Simulation summary

- Na2SeS in P63mc, -0.8% biaxial strain in the (10-10) plane: PET-OMat-S (machine-learned potential) cell volume per atom 24 Å^3/atom
- In2PbCl2Br2 in C2/m, (001) biaxial strain, ε = -1.2%: r2SCAN+rVV10 cell volume per atom 33 Å^3/atom
- TaMo in C2/m: r2SCAN+SOC cell volume per atom 17 Å^3/atom
- FeRh5Ni2 in I4/mmm: DFT (PBEsol) cell volume per atom 13 Å^3/atom
- NaCu3ZrSe2S2 in Cmm2: PET-MAD-S 1.6+D3(BJ) (machine-learned potential) cell volume per atom 21 Å^3/atom
- MnRu5Si4 in P4/mmm: DFT (PBEsol) (remark: not the ground state) cell volume per atom 12 Å^3/atom
- TaCu4Al5 in P4/mmm: DFT (PBEsol) cell volume per atom 14 Å^3/atom
- KReF6 in Fm-3m: DFT (PBEsol) cell volume per atom 23 Å^3/atom
- Fe3Al in Fm-3m: HSE06 hybrid DFT (remark: doubtful: the cells may be in different spin or electronic states, so their differences needn't come from the stated change) cell volume per atom 13 Å^3/atom
- Nb2Co7 in C2/m, at 15 GPa: r2SCAN meta-GGA (remark: doubtful) cell volume per atom 12 Å^3/atom
- Sc5AgSe8 in I-4: SCAN0 cell volume per atom 23 Å^3/atom
- β-silver bismuth diselenide, at 3 gigapascals: MACE-MPA-0 (machine-learned potential) cell volume per atom 24 Å^3/atom [experiment: AgBiSe2 (R-3m) at ambient pressure: volume 24.77 Å³/atom (diffraction)]